Simulation summary

## LaRu2Ge2 (space group I4/mmm), at 8 GPa
PET-OMat-S (machine-learned potential) results
volume: 18.0 Å³/atom

## InGa$_2$SbAs$_2$ (space group P3m1, No. 156)
GGA-PBE results
formation energy: -0.22 eV/atom

## triiron aluminide (space group Fm-3m, No. 225), under 12 GPa
GGA-PBEsol results
magnetic moment: 1.40 μB/atom
experiment: Fe3Al (Fm-3m) at ambient pressure: saturation moment per atom 1.3 μB

## Na$_3$TaNb$_2$O$_9$ (space group P-3m1, No. 164), +2% isotropic strain within the (0001) plane
SevenNet-l3i5 (machine-learned potential) results
energy relative to the unstrained cell: 8.479 meV/atom
mean in-plane stress, positive in tension: 5.296 GPa

## SnGe (space group P3m1, No. 156)
LDA results
formation energy: 0.08 eV/atom

## zirconium germanate (space group P-4m2, No. 115)
GGA-PBE results
electron effective mass: 0.26 m_e

## ScPdZnAl (space group F-43m, No. 216)
GGA-PBE results
density of states within about 0.2 eV of the Fermi level: 0.430 states/eV per atom
mean Fermi velocity: 5.352 10⁵ m/s

## zinc-blende ZnSe (space group F-43m), +2.4% biaxial strain in the (001) plane
r²SCAN results
volume: 23.0 Å³/atom
experiment: unstrained ZnSe (F-43m): volume 22.76 Å³/atom (diffraction)

## Cr4Ni2B (space group Fd-3m)
GGA-PBE results
largest spin moment on one atom: 0.000 μB

## scheelite lanthanum niobate, +0.5% isotropic strain within the (001) plane
r²SCAN results
theoretical band gap: 4.65 eV
experiment: unstrained LaNbO4 (monoclinic fergusonite, C2/c): band gap 4.35 eV (powder, UV-vis diffuse reflectance)

## GeSi$_5$N$_8$ (space group R-3m, No. 166), under 6 GPa
HSE06@PBE results
theoretical smallest direct gap: 3.743 eV

## InAlBi$_2$ (space group R-3m, No. 166)
MACE-MPA-0 (machine-learned potential) results
bulk modulus: 42 GPa

## Sr$_2$ScTaO$_6$ (space group P4/mmm, No. 123)
GGA-PBEsol results
density: 6.248 g/cm³
mean distance to the nearest neighbour: 2.129 Å
lattice constant a: 4.029 Å
lattice constant c: 8.141 Å
mean distance from the Ta site to its 6 nearest neighbours: 1.991 Å

## ZrPbS (space group P4/nmm), -1.5% biaxial strain in the (001) plane
GGA-PBE results
remark: doubtful: it includes the strain energy of another functional's geometry
energy relative to the unstrained cell: 19.50 meV/atom

## ZrNi$_3$ (space group Pm-3m, No. 221), using the TiNi$_3$ cell parameters
r²SCAN+rVV10 results
remark: doubtful: the average over energy may be far from the value at the Fermi level itself, and can even change the other way
density of states within about 0.2 eV of the Fermi level: 0.678 states/eV per atom
mean Fermi velocity: 1.554 10⁵ m/s

## beta-silicon nitride (space group P6$_3$/m, No. 176), +0.8% axial strain in the [0001] direction
PBE+D3(BJ) results
theoretical band gap: 3.92 eV
experiment: unstrained Si3N4 (amorphous): band gap 5.0 eV (298 K)

## SnGe2 (space group C2/m), +2% biaxial strain in the (001) plane
GGA-PBEsol results
density of states within about 0.2 eV of the Fermi level: 0.064 states/eV per atom
energy relative to the unstrained cell: 6.613 meV/atom
mean in-plane stress, positive in tension: 2.001 GPa

## AlBP$_2$ (space group P3m1, No. 156)
LDA results
remark: without LO-TO splitting
highest zone-center phonon: 709 cm-1

## MnCoAs$_4$ (space group P2/m, No. 10)
GGA-PBEsol results
lattice constant a: 5.269 Å
lattice constant b: 2.867 Å
lattice constant c: 5.956 Å
density: 7.632 g/cm³
mean distance to the nearest neighbour: 2.356 Å
β of the conventional cell: 90.07 °

## NiAs-type nickel(II) sulfide, +2% equibiaxial strain in (0001), other strain components zero
MACE-MPA-0 (machine-learned potential) results
energy relative to the unstrained cell: 9.059 meV/atom
mean in-plane stress, positive in tension: 5.152 GPa

## Ti$_8$Al$_4$CN$_3$ (space group P2/m, No. 10)
GGA-PBE results
shortest distance from N to its first shell of neighbours: 2.086 Å
longest distance from N to its first shell of neighbours: 2.092 Å

## Al$_3$P$_2$As (space group I-4m2, No. 119)
PET-OMAD-S (machine-learned potential) results
bulk modulus: 78 GPa

## Cr2O3 (space group R-3c), at 7.5 GPa
GGA-PBE results
volume: 9.4 Å³/atom
experiment: Cr2O3 (R-3c) at ambient pressure: volume 9.64 Å³/atom (diffraction)

## delta′-niobium nitride, -3% isotropic strain within the (11-20) plane
GGA-PBE results
strain normal to the (11-20) plane: 2.106 %

## Ge$_{13}$C$_3$ (space group Cm, No. 8)
PET-OMat-S (machine-learned potential) results
formation energy: 0.43 eV/atom

## Cd$_2$SeTe (space group R3m, No. 160)
PBEsol+D3(BJ) results
shear modulus (Hill average): 10.91 GPa
Young's modulus (Hill average): 30.68 GPa
elastic constant C11: 73.56 GPa
elastic constant C12: 46.67 GPa
elastic constant C13: 43.26 GPa

## tolbachite (copper(II) chloride)
LDA results
magnetic moment: 0.33 μB/atom

## Si$_2$P$_2$O (space group Cmc2$_1$, No. 36), +2% equibiaxial strain in (001), other strain components zero
MACE-MPA-0 (machine-learned potential) results
energy relative to the unstrained cell: 6.043 meV/atom
mean in-plane stress, positive in tension: 2.384 GPa

## Ta$_4$NbN$_5$ (space group Amm2, No. 38), -1% isotropic strain within the (001) plane
GGA-PBE results
density of states within about 0.2 eV of the Fermi level: 0.040 states/eV per atom
energy relative to the unstrained cell: 5.443 meV/atom
mean in-plane stress, positive in tension: -7.907 GPa

## orthorhombic copper germanium selenide
WC results
density of states within about 0.2 eV of the Fermi level: 0.153 states/eV per atom

## zirconium silicate (space group Cmc2$_1$, No. 36)
GGA-PBE results
volume: 23.8 Å³/atom
experiment: ZrSiO4 (I41/amd): volume 10.88 Å³/atom (diffraction)

## SnSi$_5$C$_6$ (space group Cm, No. 8), -1% isotropic strain within the (001) plane
GGA-PBE results
volume: 11.1 Å³/atom